Relaxed structures from a DFT study of Ru on Ba's site in BaTiO3 (R3m)

They can include metastable forms and reference structures, such as a clean host or a free molecule. Learned potentials proposed many of the starting structures, and made any amorphous part.

A periodic cell (Ba25O78RuTi26, charge +1, atomic moments summing to 1 μB), relaxed in r2SCAN with forces of up to 0.13 eV/Å left:
130
Lattice="-2.8399 11.4772 -4.6628 -8.5196 -1.6396 -9.3255 -5.6797 6.5584 9.3255" pbc="T T T"
O -9.895 4.133 -11.55
O -9.946 9.012 -11.525
Ti -11.36 9.833 -10.642
Ba -8.512 8.206 -9.293
O -8.476 3.199 -9.218
O -9.941 5.743 -9.207
O -11.347 8.166 -9.21
O -12.799 10.674 -9.21
O -9.885 10.683 -9.217
O -7.099 10.672 -9.223
O -14.182 13.094 -9.222
Ti -8.587 1.583 -8.226
Ti -11.331 6.574 -8.226
Ti -8.5 11.463 -8.245
Ba -8.495 4.916 -6.981
Ba -11.328 9.843 -6.992
O -8.524 -0.004 -6.863
O -7.021 2.443 -6.927
O -9.929 2.474 -6.876
O -11.338 4.892 -6.865
O -5.651 4.904 -6.877
O -12.794 7.401 -6.87
O -9.886 7.403 -6.876
O -7.086 7.404 -6.882
O -8.485 9.831 -6.885
Ba -5.627 9.868 -6.929
O -12.723 12.318 -6.883
O -9.919 12.323 -6.873
Ti -11.333 3.273 -5.899
Ti -5.669 3.269 -5.909
Ti -8.461 8.223 -5.889
Ti -11.318 13.122 -5.901
Ba -11.306 6.582 -4.663
Ba -14.17 11.48 -4.654
Ba -8.493 1.634 -4.643
O -5.653 1.619 -4.55
O -7.1 4.102 -4.566
Ba -5.654 6.572 -4.647
O -12.737 9.037 -4.552
O -7.057 9.04 -4.556
O -11.346 11.472 -4.552
Ba -8.482 11.482 -4.646
O -12.833 14.016 -4.55
O -9.896 4.117 -4.541
O -4.207 4.118 -4.541
O -8.492 6.533 -4.543
O -4.275 9.012 -4.535
O -9.946 9.052 -4.543
O -5.69 11.473 -4.536
O -15.594 13.842 -4.493
O -9.906 13.955 -4.543
Ti -8.474 4.912 -3.577
Ti -2.822 4.916 -3.562
Ti -11.329 9.869 -3.572
Ti -5.584 9.891 -3.584
Ti -14.286 14.721 -3.564
Ba -11.298 3.258 -2.322
Ba -5.635 3.27 -2.312
O -12.698 5.789 -2.329
Ba -8.446 8.236 -2.329
Ba -2.844 8.208 -2.298
Ba -14.18 8.255 -2.325
Ba -11.358 13.142 -2.324
Ba -5.669 13.099 -2.297
O -12.767 15.649 -2.266
O -4.1 0.837 -2.227
O -2.77 3.238 -2.222
O -8.482 3.26 -2.216
O -7.053 5.744 -2.227
O -4.253 5.743 -2.215
O -9.932 5.763 -2.189
O -11.334 8.191 -2.19
O -5.661 8.159 -2.201
O -12.787 10.695 -2.219
O -9.912 10.687 -2.221
O -7.126 10.69 -2.196
O -4.26 10.654 -2.205
O -14.184 13.114 -2.211
O -8.51 13.112 -2.211
Ti -11.197 6.648 -1.172
Ti -5.654 6.558 -1.246
Ti -14.188 11.495 -1.237
Ti -8.507 11.491 -1.237
Ti -2.792 1.652 -1.149
Ru -13.663 5.231 -0.787
O -11.677 4.859 -0.019
Ba -8.474 4.905 0.027
Ba -2.825 4.944 0.021
O -12.99 7.135 -0.015
Ba -5.661 9.847 0.018
Ba -11.348 9.885 0.027
Ba -8.504 14.749 0.016
O -4.263 2.472 0.099
O -5.668 4.892 0.117
O -9.984 7.351 0.127
O -7.146 7.39 0.119
O -4.226 7.392 0.129
O -8.534 9.794 0.121
O -12.744 12.323 0.117
O -9.958 12.327 0.122
O -7.076 12.32 0.131
O -11.361 14.746 0.094
O -1.486 2.537 0.172
Ti -5.66 3.282 1.103
Ti -11.356 13.145 1.093
Ti -5.655 13.118 1.089
Ti -8.456 8.236 1.161
Ba -11.397 6.54 2.333
Ba -5.656 6.559 2.342
O -4.215 4.112 2.435
O -9.937 9.03 2.446
O -7.08 9.034 2.42
Ba -8.509 11.513 2.356
O -5.67 11.46 2.45
O -7.12 14.022 2.45
O -9.863 14.059 2.429
O -7.113 4.133 2.453
O -8.505 6.549 2.453
O -8.382 16.608 2.701
Ti -8.545 4.921 3.418
Ti -5.651 9.856 3.436
Ti -8.486 14.775 3.518
Ba -8.522 8.214 4.683
O -4.28 5.738 4.776
O -7.068 5.759 4.842
O -5.693 8.182 4.771
O -7.108 10.686 4.762
O -8.512 13.111 4.757
Ti -5.658 6.565 5.72
O -6.854 7.399 7.364

A periodic cell (Ba25O78RuTi26, charge +3, atomic moments summing to 2.8 μB), relaxed in r2SCAN:
130
Lattice="-2.8399 11.4772 -4.6628 -8.5196 -1.6396 -9.3255 -5.6797 6.5584 9.3255" pbc="T T T"
O -9.924 4.108 -11.561
O -9.899 8.998 -11.537
Ti -11.322 9.815 -10.66
Ba -8.512 8.18 -9.301
O -8.538 3.156 -9.216
O -9.941 5.727 -9.205
O -11.334 8.152 -9.218
O -12.799 10.679 -9.22
O -9.887 10.663 -9.227
O -7.075 10.653 -9.228
O -14.185 13.093 -9.229
Ti -8.318 1.622 -8.161
Ti -11.335 6.56 -8.235
Ti -8.573 11.473 -8.219
Ba -8.507 4.902 -6.984
Ba -11.346 9.84 -7
Ba -5.744 9.768 -6.976
O -8.48 -0.021 -6.875
O -9.978 2.413 -6.942
O -7.086 2.46 -6.885
O -11.356 4.869 -6.866
O -5.659 4.879 -6.873
O -12.811 7.402 -6.891
O -9.92 7.38 -6.874
O -7.129 7.378 -6.88
O -8.523 9.803 -6.887
O -12.758 12.316 -6.891
O -9.951 12.304 -6.903
Ti -11.318 3.23 -5.922
Ti -5.629 3.29 -5.879
Ti -8.531 8.178 -5.897
Ti -11.401 13.133 -5.887
O -5.182 11.393 -4.763
Ba -8.507 1.631 -4.639
O -9.907 4.091 -4.571
O -4.233 4.101 -4.553
Ba -5.709 6.515 -4.645
Ba -11.324 6.564 -4.649
O -12.756 9.03 -4.584
O -7.018 9.096 -4.55
O -11.338 11.437 -4.562
Ba -14.177 11.497 -4.65
Ba -8.55 11.453 -4.638
O -12.769 13.936 -4.567
O -9.85 13.949 -4.556
O -5.657 1.601 -4.546
O -7.13 4.103 -4.544
O -8.517 6.535 -4.54
O -4.272 8.868 -4.464
O -9.953 9.02 -4.548
O -15.577 13.917 -4.54
Ti -8.542 4.892 -3.578
Ti -2.814 4.905 -3.554
Ti -11.349 9.843 -3.574
Ti -14.269 14.798 -3.589
Ti -5.58 9.674 -3.482
Ba -11.379 3.293 -2.256
Ba -5.737 3.286 -2.316
Ba -8.498 8.198 -2.323
Ba -2.8 8.191 -2.284
Ba -14.156 8.279 -2.324
O -7.081 10.731 -2.274
Ba -11.371 13.114 -2.322
Ba -5.602 13.077 -2.333
O -4.225 0.821 -2.193
O -8.525 3.26 -2.221
O -2.829 3.272 -2.21
O -10.068 5.726 -2.235
O -7.074 5.763 -2.199
O -4.285 5.757 -2.235
O -11.395 8.121 -2.228
O -5.681 8.203 -2.221
O -4.221 10.644 -2.214
O -12.786 10.662 -2.23
O -9.885 10.667 -2.231
O -14.184 13.061 -2.206
O -8.495 13.108 -2.239
O -12.72 15.587 -2.211
O -13.125 5.748 -1.847
Ti -8.468 11.49 -1.265
Ti -3.027 1.747 -1.18
Ti -5.661 6.49 -1.203
Ti -14.183 11.491 -1.239
Ti -11.259 6.633 -1.077
O -1.072 2.081 -0.097
Ba -8.522 4.908 0.026
Ba -2.82 4.951 0.04
Ba -5.641 9.847 0.016
Ba -11.305 9.878 0.004
Ba -8.508 14.718 0.027
O -4.136 2.403 0.115
O -11.317 4.89 0.119
O -5.635 4.886 0.085
O -9.904 7.366 0.066
O -7.102 7.387 0.123
O -4.217 7.38 0.108
O -8.483 9.796 0.096
O -12.744 12.282 0.114
O -9.947 12.318 0.119
O -7.065 12.315 0.098
O -11.345 14.714 0.097
O -12.637 7.461 0.187
Ti -8.42 8.239 1.125
Ti -11.347 13.112 1.083
Ti -5.644 13.124 1.062
Ti -5.774 3.324 1.217
Ba -5.651 6.559 2.325
Ba -8.498 11.497 2.332
O -7.06 4.086 2.396
O -4.231 4.104 2.445
Ba -11.331 6.536 2.372
O -8.493 6.513 2.449
O -9.961 9.027 2.436
O -7.091 9.02 2.428
O -5.694 11.465 2.445
O -7.176 14.071 2.442
O -9.901 14.012 2.452
O -8.705 16.678 2.817
Ti -5.636 9.874 3.418
Ti -8.591 4.94 3.469
Ti -8.54 14.68 3.574
Ba -8.537 8.205 4.651
O -8.502 13.096 4.739
O -7.038 5.712 4.782
O -5.643 8.167 4.773
O -7.133 10.664 4.78
O -4.255 5.736 4.868
Ti -5.669 6.557 5.655
O -7.151 7.412 6.972
Ru -6.223 6.877 8.476

A periodic cell (Ba25O78RuTi26, charge +6), relaxed in r2SCAN with forces of up to 0.10 eV/Å left:
130
Lattice="-2.8399 11.4772 -4.6628 -8.5196 -1.6396 -9.3255 -5.6797 6.5584 9.3255" pbc="T T T"
O -10.076 9.214 -11.862
O -9.879 4.128 -11.539
Ti -11.351 9.711 -10.186
O -12.748 10.653 -9.405
O -9.982 10.651 -9.439
O -11.344 8.191 -9.262
O -8.528 3.389 -9.239
O -9.967 5.787 -9.2
Ba -8.478 8.207 -9.215
O -7.125 10.657 -9.228
O -14.183 13.08 -9.247
Ti -8.487 1.846 -8.302
Ti -11.347 6.397 -8.108
Ti -8.36 11.562 -8.134
O -9.937 2.408 -6.863
O -7.161 2.437 -6.868
O -11.333 4.905 -6.907
Ba -8.501 4.945 -6.923
O -5.692 4.882 -6.894
O -12.791 7.393 -6.867
O -9.919 7.404 -6.876
O -7.109 7.401 -6.903
O -8.537 9.81 -6.913
Ba -11.335 9.852 -6.908
Ba -5.659 9.857 -6.931
O -12.749 12.285 -6.923
O -9.978 12.298 -6.919
Ti -11.356 3.214 -5.864
Ti -5.67 3.298 -5.885
Ti -8.535 8.196 -5.901
Ti -11.326 13.103 -5.929
Ba -14.194 11.44 -4.65
Ba -8.538 11.514 -4.66
O -5.687 1.606 -4.576
Ba -8.493 1.696 -4.585
O -9.898 4.137 -4.555
O -4.231 4.123 -4.584
Ba -11.346 6.543 -4.618
O -8.497 6.571 -4.563
Ba -5.663 6.551 -4.628
O -12.761 9.053 -4.578
O -9.952 9.07 -4.562
O -7.016 9.051 -4.572
O -11.381 11.492 -4.553
O -5.783 11.535 -4.594
O -12.95 14.036 -4.58
O -9.953 13.962 -4.557
O -7.107 4.142 -4.549
O -4.079 9.255 -4.506
O -15.771 14.17 -4.458
Ru -2.848 10.65 -3.977
Ti -2.825 4.84 -3.556
Ti -8.504 4.953 -3.573
Ti -11.347 9.849 -3.584
Ti -5.842 9.893 -3.463
Ti -14.11 14.596 -3.312
O -4.037 10.762 -2.462
Ba -11.316 3.266 -2.358
O -4.29 0.827 -2.292
Ba -5.648 3.293 -2.32
O -2.829 3.299 -2.264
Ba -14.183 8.142 -2.309
Ba -8.473 8.243 -2.319
O -11.364 8.28 -2.271
O -5.633 8.261 -2.257
Ba -11.316 13.119 -2.308
Ba -5.724 13.147 -2.338
O -12.919 15.647 -2.319
O -8.516 3.255 -2.221
O -9.905 5.844 -2.223
O -7.067 5.796 -2.222
O -4.305 5.767 -2.211
Ba -2.88 7.995 -2.185
O -12.806 10.726 -2.217
O -9.87 10.708 -2.217
O -7.028 10.688 -2.229
O -8.498 13.103 -2.222
O -14.243 13.162 -2.226
O -12.693 5.697 -2.041
Ti -5.704 6.527 -1.215
Ti -11.153 6.775 -1.202
Ti -14.181 11.408 -1.207
Ti -8.583 11.546 -1.18
Ti -2.687 1.601 -1.128
O -12.119 5.145 -0.782
O -0.262 0.526 -0.166
Ba -8.473 4.915 0.014
Ba -2.89 4.894 0.006
Ba -11.308 9.905 0.043
Ba -8.536 14.757 -0.004
O -4.338 2.518 0.101
O -1.455 2.586 0.106
O -5.713 4.939 0.102
O -9.951 7.344 0.119
O -7.132 7.412 0.111
O -4.229 7.415 0.143
O -8.509 9.801 0.119
Ba -5.7 9.812 0.066
O -12.741 12.342 0.098
O -9.915 12.323 0.094
O -7.036 12.316 0.122
O -11.379 14.728 0.097
O -12.812 7.574 0.169
Ti -5.692 3.28 1.068
Ti -11.403 13.147 1.105
Ti -5.734 13.157 1.145
Ti -8.428 8.254 1.167
O -7.19 4.12 2.444
O -4.225 4.132 2.443
O -8.543 6.529 2.442
Ba -11.329 6.643 2.387
Ba -5.667 6.553 2.373
O -9.981 9.039 2.432
O -7.078 9.008 2.43
O -5.643 11.436 2.407
Ba -8.522 11.475 2.375
O -7.061 13.948 2.423
O -8.504 16.334 2.367
O -9.912 13.973 2.474
Ti -5.622 9.86 3.446
Ti -8.512 14.716 3.389
Ti -8.479 4.98 3.471
O -7.102 5.727 4.732
Ba -8.48 8.225 4.701
O -4.272 5.728 4.764
O -7.101 10.681 4.753
O -8.493 13.151 4.769
O -5.608 8.12 4.869
Ti -5.709 6.451 5.779
O -7.19 7.394 7.032

A periodic cell (Ba25O78RuTi26, charge +5, atomic moments summing to 0.9 μB), relaxed in r2SCAN with forces of up to 0.10 eV/Å left:
130
Lattice="-2.8399 11.4772 -4.6628 -8.5196 -1.6396 -9.3255 -5.6797 6.5584 9.3255" pbc="T T T"
O -9.911 4.137 -11.555
O -9.96 9.041 -11.494
Ti -11.337 9.841 -10.604
O -8.527 3.316 -9.257
Ba -8.531 8.218 -9.27
O -9.962 5.78 -9.223
O -11.365 8.185 -9.207
O -12.789 10.662 -9.245
O -9.911 10.686 -9.215
O -7.12 10.67 -9.203
O -14.177 13.091 -9.245
Ti -8.522 1.507 -8.217
Ti -11.35 6.563 -8.229
Ti -8.507 11.49 -8.235
Ba -8.52 4.9 -6.972
Ba -11.336 9.854 -6.988
Ba -5.706 9.866 -6.97
O -8.527 0.044 -6.859
O -9.976 2.502 -6.893
O -7.065 2.503 -6.879
O -11.365 4.923 -6.886
O -5.651 4.921 -6.895
O -12.806 7.408 -6.866
O -9.894 7.405 -6.867
O -7.09 7.382 -6.896
O -12.725 12.315 -6.892
O -9.95 12.322 -6.873
O -8.49 9.805 -6.845
Ti -11.337 3.285 -5.923
Ti -5.677 3.286 -5.917
Ti -8.531 8.186 -5.872
Ti -11.318 13.115 -5.907
Ba -8.49 1.651 -4.652
O -9.885 4.146 -4.569
O -7.097 4.146 -4.55
O -4.198 4.168 -4.552
Ba -5.668 6.517 -4.638
Ba -11.332 6.564 -4.642
O -12.753 9.039 -4.563
O -5.728 11.436 -4.563
Ba -14.143 11.452 -4.612
Ba -8.553 11.51 -4.633
O -12.886 14.006 -4.573
O -15.803 14.191 -4.621
O -5.664 1.623 -4.546
O -8.49 6.577 -4.541
O -9.933 9.047 -4.531
O -6.914 9.034 -4.546
O -11.359 11.466 -4.545
O -9.937 13.971 -4.544
O -3.236 11.695 -4.295
Ti -8.471 4.921 -3.569
Ti -11.343 9.861 -3.564
Ti -2.812 4.798 -3.462
Ti -5.853 10.002 -3.271
Ti -14.077 14.691 -3.334
Ba -11.181 3.226 -2.421
Ba -5.658 3.272 -2.311
O -2.837 3.316 -2.258
Ba -14.189 8.167 -2.278
Ba -8.518 8.214 -2.283
O -5.625 8.236 -2.312
Ba -11.358 13.124 -2.298
O -14.235 13.16 -2.304
Ba -5.676 13.173 -2.313
O -12.817 15.614 -2.291
O -4.231 0.857 -2.196
O -8.487 3.28 -2.231
O -10.009 5.75 -2.202
O -7.068 5.801 -2.23
O -4.28 5.795 -2.224
O -11.393 8.151 -2.241
Ba -2.805 8.2 -2.24
O -4.282 10.618 -2.229
O -12.805 10.69 -2.224
O -9.921 10.684 -2.195
O -7.127 10.677 -2.217
O -8.529 13.104 -2.204
O -12.891 5.593 -2.04
Ti -2.779 1.555 -1.188
Ti -5.651 6.535 -1.222
Ti -11.222 6.677 -1.142
Ti -14.205 11.337 -1.148
Ti -8.651 11.581 -1.118
Ru -13.441 4.486 -0.563
O -11.65 4.882 0.017
Ba -8.482 4.929 0.024
Ba -2.843 4.919 0.036
Ba -8.506 14.776 -0.005
O -4.31 2.501 0.129
O -1.444 2.551 0.084
O -5.692 4.938 0.079
O -9.969 7.333 0.092
O -7.134 7.424 0.103
O -4.243 7.422 0.094
O -12.802 7.466 0.106
O -8.532 9.8 0.125
Ba -5.667 9.849 0.082
Ba -11.37 9.86 0.05
O -12.747 12.343 0.103
O -9.919 12.324 0.108
O -7.067 12.309 0.107
O -11.37 14.73 0.103
Ti -5.63 13.098 1.044
Ti -5.67 3.293 1.089
Ti -11.45 13.161 1.135
Ti -8.43 8.258 1.165
Ba -5.653 6.576 2.337
O -4.255 4.145 2.44
Ba -11.374 6.58 2.363
O -9.96 9.034 2.436
O -7.098 9.02 2.435
Ba -8.517 11.443 2.368
O -5.669 11.451 2.441
O -7.05 13.958 2.399
O -7.15 4.131 2.452
O -8.525 6.523 2.455
O -9.889 14.094 2.48
O -8.511 16.527 2.68
Ti -5.623 9.886 3.449
Ti -8.381 14.563 3.411
Ti -8.462 4.964 3.469
Ba -8.537 8.211 4.686
O -7.094 5.725 4.774
O -4.301 5.764 4.844
O -5.659 8.182 4.805
O -7.116 10.718 4.772
O -8.508 13.304 4.757
Ti -5.706 6.594 5.714
O -7.176 7.423 7.053

A periodic cell (Ba25O78RuTi26, charge -3, atomic moments summing to 0.8 μB), relaxed in r2SCAN:
130
Lattice="-2.8399 11.4772 -4.6628 -8.5196 -1.6396 -9.3255 -5.6797 6.5584 9.3255" pbc="T T T"
O -9.992 8.862 -11.577
O -9.931 4.081 -11.524
Ti -11.294 9.876 -10.476
O -9.978 10.635 -9.323
O -8.502 3.238 -9.188
O -9.954 5.737 -9.189
O -11.36 8.164 -9.203
Ba -8.486 8.199 -9.224
O -12.808 10.659 -9.184
O -14.188 13.088 -9.184
O -7.111 10.654 -9.142
Ru -7.485 -1.075 -8.195
Ti -11.317 6.589 -8.136
Ti -8.524 1.686 -8.038
Ti -8.407 11.518 -8.022
O -8.713 0.013 -6.909
O -7.095 2.413 -6.874
O -9.938 2.475 -6.875
Ba -8.514 4.934 -6.903
O -9.952 7.371 -6.877
O -7.142 7.387 -6.861
Ba -11.346 9.83 -6.927
O -8.55 9.818 -6.875
Ba -5.603 9.854 -6.874
O -9.962 12.281 -6.854
O -11.355 4.887 -6.843
O -5.699 4.896 -6.847
O -12.792 7.387 -6.847
O -12.755 12.303 -6.849
Ti -11.354 3.307 -5.761
Ti -8.439 8.226 -5.773
Ti -11.344 13.115 -5.794
Ti -5.654 3.342 -5.736
Ba -8.5 1.643 -4.561
Ba -11.336 6.563 -4.59
Ba -5.655 6.57 -4.564
O -7.139 8.996 -4.579
Ba -14.184 11.453 -4.581
Ba -8.501 11.472 -4.565
O -15.61 13.837 -4.577
O -5.672 1.628 -4.485
O -9.921 4.088 -4.529
O -7.097 4.093 -4.533
O -4.257 4.098 -4.529
O -8.517 6.524 -4.518
O -12.758 9.016 -4.514
O -9.97 9.019 -4.507
O -4.291 8.976 -4.54
O -11.358 11.446 -4.512
O -5.722 11.453 -4.538
O -12.783 13.932 -4.53
O -9.926 13.931 -4.52
Ti -11.34 9.83 -3.47
Ti -5.505 9.92 -3.471
Ti -8.508 4.934 -3.443
Ti -2.803 4.939 -3.437
Ti -14.125 14.741 -3.407
O -12.742 5.744 -2.295
Ba -8.49 8.199 -2.25
Ba -2.828 8.171 -2.253
Ba -5.688 13.119 -2.254
O -12.835 15.572 -2.251
O -4.292 0.778 -2.214
O -8.503 3.247 -2.185
O -2.849 3.225 -2.189
Ba -11.342 3.281 -2.229
Ba -5.644 3.284 -2.225
O -9.934 5.727 -2.185
O -7.077 5.731 -2.191
O -4.269 5.727 -2.178
Ba -14.172 8.186 -2.214
O -11.358 8.168 -2.161
O -5.679 8.15 -2.195
O -12.791 10.648 -2.181
O -4.331 10.607 -2.194
O -9.928 10.655 -2.181
O -7.14 10.666 -2.186
O -14.183 13.075 -2.212
Ba -11.335 13.107 -2.236
O -8.531 13.084 -2.173
Ti -8.485 11.457 -1.153
Ti -2.658 1.65 -1.061
Ti -11.317 6.557 -1.114
Ti -5.669 6.587 -1.135
Ti -14.138 11.478 -1.104
O -1.477 2.502 0.093
O -11.451 4.844 0.065
Ba -8.488 4.92 0.108
Ba -2.834 4.937 0.088
O -12.844 7.258 0.14
O -9.936 7.356 0.145
O -7.105 7.384 0.135
O -4.247 7.381 0.143
Ba -11.341 9.829 0.113
O -8.511 9.815 0.14
Ba -5.661 9.83 0.09
O -12.805 12.277 0.112
O -7.086 12.298 0.146
O -11.372 14.734 0.121
Ba -8.477 14.751 0.101
O -4.296 2.456 0.158
O -5.686 4.885 0.163
O -9.981 12.29 0.156
Ti -5.633 3.275 1.189
Ti -8.478 8.223 1.213
Ti -11.273 13.14 1.234
Ti -5.661 13.101 1.188
Ba -5.645 6.561 2.432
Ba -8.495 11.498 2.44
O -9.992 13.912 2.421
O -8.5 16.353 2.423
O -7.13 4.086 2.489
O -4.25 4.089 2.468
O -8.46 6.536 2.482
O -7.072 9.028 2.462
O -9.915 9.064 2.478
O -5.671 11.458 2.477
O -7.126 13.934 2.464
Ba -11.092 6.696 2.626
Ti -5.657 9.825 3.541
Ti -8.384 4.927 3.607
Ti -8.407 14.875 3.591
O -7.115 5.701 4.774
O -4.26 5.728 4.793
Ba -8.462 8.223 4.783
O -5.676 8.171 4.796
O -7.104 10.648 4.812
O -8.526 13.061 4.818
Ti -5.573 6.601 5.981
O -7.113 7.386 7.094

A periodic cell (Ba11O36RuTi12, charge +2, atomic moments summing to 1.9 μB), relaxed in r2SCAN with forces of up to 0.16 eV/Å left:
60
Lattice="-5.6797 6.5584 -4.6628 2.8399 8.198 4.6628 5.6797 6.5584 -4.6628" pbc="T T T"
Ba 0.036 9.835 -6.949
O 2.904 9.843 -6.922
O -2.83 9.855 -6.895
O -1.432 12.294 -6.92
O 1.399 12.285 -6.88
O -0.005 14.756 -6.871
Ti 0 13.118 -6.007
Ti -2.685 8.312 -5.874
Ti 2.802 8.165 -5.703
Ba 0.035 16.412 -4.67
Ba 0.011 6.556 -4.629
O -1.533 8.953 -4.571
O 1.388 8.995 -4.605
O -0.03 11.394 -4.577
Ba 2.832 11.503 -4.644
O -1.454 13.91 -4.589
O 1.463 13.962 -4.567
O 4.242 13.952 -4.572
O 2.843 16.385 -4.582
O 2.784 6.559 -4.55
O 4.137 9.121 -4.477
Ti 5.563 9.801 -3.585
Ti 2.849 14.706 -3.592
Ti 0.082 9.93 -3.442
Ba -2.897 8.18 -2.369
O -1.37 15.633 -2.366
Ba 0.012 3.35 -2.346
O -1.426 5.812 -2.293
Ba 2.829 8.198 -2.292
O 1.407 10.646 -2.303
Ba 0.058 13.099 -2.335
Ba 5.753 13.125 -2.281
O 1.38 5.784 -2.21
O -0.006 8.19 -2.226
O -4.145 10.732 -2.25
O -1.426 10.702 -2.249
O 4.249 10.678 -2.215
O 2.873 13.112 -2.247
O 1.421 15.593 -2.213
O 4.439 15.606 -2.236
O -2.661 13.341 -1.946
Ti -0.042 6.563 -1.277
Ti 2.956 11.554 -1.165
Ti -2.796 11.423 -1.136
Ru -2.31 15.054 -0.808
O 1.14 2.214 -0.067
O -0.515 14.693 -0.102
Ba 2.831 4.924 0.02
Ba 0.022 9.807 0.023
O -0.001 4.84 0.095
O 2.803 9.819 0.101
O 4.242 12.299 0.05
O 7.058 12.299 0.102
O 1.356 12.384 0.056
O 1.444 7.384 0.202
O -1.392 12.15 0.164
Ti 2.89 8.182 1.017
Ti 5.819 13.172 1.124
Ti -0.076 12.94 1.167
O 1.734 9.026 2.844

A periodic cell (Ba11O36RuTi12, charge +6), relaxed in HSE06:
60
Lattice="-5.6797 6.5584 -4.6628 2.8399 8.198 4.6628 5.6797 6.5584 -4.6628" pbc="T T T"
Ru -0.016 12.287 -8.52
O 1.269 12.479 -7.099
O -1.204 12.406 -7.039
O -2.783 9.946 -6.918
O 2.81 9.905 -6.816
Ba 0.093 9.711 -6.736
Ti -2.662 8.459 -5.783
Ti 3.06 8.108 -5.59
Ti 0.004 13.004 -5.419
O 5.493 7.055 -4.714
O -1.368 13.941 -4.68
O 1.374 13.939 -4.675
Ba 0.009 6.561 -4.574
O 2.752 6.654 -4.558
O 4.278 13.965 -4.593
O -1.471 8.98 -4.503
O 4.21 9.159 -4.512
O -0.009 11.462 -4.508
Ba 2.836 11.534 -4.492
Ba 0.005 16.427 -4.503
O 2.821 16.392 -4.482
O 1.341 9.076 -4.428
O 1.61 19.133 -4.43
Ti 5.71 10.107 -3.627
Ti 2.642 4.963 -3.389
Ti 2.878 14.978 -3.37
Ti 0.138 9.785 -3.31
Ti -2.732 4.761 -3.204
O 1.484 5.766 -2.257
O -2.859 13.093 -2.297
O 4.204 15.562 -2.252
Ba 0.032 3.246 -2.225
O -1.514 5.858 -2.231
O -0.037 8.225 -2.182
Ba 2.847 8.209 -2.201
Ba -2.885 8.323 -2.225
Ba 0.022 13.12 -2.185
Ba 5.652 13.203 -2.193
O 1.456 15.65 -2.207
O 1.404 10.624 -2.144
O 4.235 10.627 -2.146
O -1.492 10.739 -2.114
O 7.02 10.718 -2.134
O 2.831 12.999 -2.14
O -1.322 15.596 -2.078
Ti -2.876 11.565 -1.282
Ti 2.919 11.476 -1.19
Ti -0.167 6.726 -1.057
O -0.784 15.085 -0.839
O -0.036 5.04 0.089
Ba 2.831 5.013 0.083
O 1.413 7.459 0.127
Ba -0.036 9.912 0.13
O 4.313 12.327 0.143
O 1.38 2.732 0.201
O 1.263 12.418 0.201
O 2.899 9.788 0.279
O -1.576 12.589 0.268
Ti 2.649 8.229 1.224
O 1.341 9.069 2.423

A periodic cell (Ba11O36RuTi12, charge +5, net moment 1 μB), relaxed in HSE06 with forces of up to 0.17 eV/Å left:
60
Lattice="-5.6797 6.5584 -4.6628 2.8399 8.198 4.6628 5.6797 6.5584 -4.6628" pbc="T T T"
Ba 0.07 9.801 -6.902
O -1.475 12.198 -6.929
O 1.372 12.274 -6.853
O -0.021 14.723 -6.862
O 1.482 17.322 -6.79
Ti -0.057 13.061 -6.096
Ti -2.685 8.357 -5.844
Ba -0.005 16.3 -4.67
O 2.763 6.466 -4.59
O -1.467 8.926 -4.611
O 1.358 8.982 -4.55
O 4.233 9.058 -4.628
O -0.018 11.344 -4.554
Ba 2.85 11.426 -4.647
Ba -2.861 11.462 -4.626
O 4.264 13.94 -4.59
O 1.546 13.998 -4.533
O 2.868 16.49 -4.539
O 5.348 6.709 -4.377
Ti 5.643 9.735 -3.707
Ti 0.123 9.829 -3.562
Ti 2.857 14.669 -3.514
Ti 2.582 5.047 -3.368
Ti -2.7 4.77 -3.312
Ba 0.192 13 -2.493
Ba 2.872 8.191 -2.386
O -1.473 5.73 -2.289
O 1.356 5.689 -2.272
Ba -2.935 8.12 -2.349
O -1.409 10.597 -2.259
Ba 5.658 13.049 -2.324
O 2.869 13.086 -2.26
O 0.023 17.973 -2.319
O 5.638 18.024 -2.325
O -0.024 8.073 -2.198
O 1.447 10.623 -2.246
O 4.197 10.657 -2.21
O 1.316 15.551 -2.213
O 4.286 15.572 -2.219
O -2.818 13.198 -1.96
O -1.581 15.354 -2.035
Ti 2.914 11.423 -1.263
Ti -2.709 11.18 -1.243
Ti 5.737 16.166 -1.203
Ti -0.097 6.629 -1.14
Ru -2.028 14.244 -0.638
Ba 0.041 9.805 0.036
O -1.636 12.535 0.026
O -0.365 14.66 -0.009
Ba 2.805 14.731 -0.016
O 1.412 2.525 0.054
O -0.036 4.852 0.099
O 1.414 7.326 0.07
O 2.846 9.79 0.105
O 1.287 12.349 0.098
O 4.363 12.257 0.099
O 4.178 7.364 0.158
Ti 2.774 8.187 0.964
O 1.323 8.996 2.361
Ba 2.823 11.392 2.374
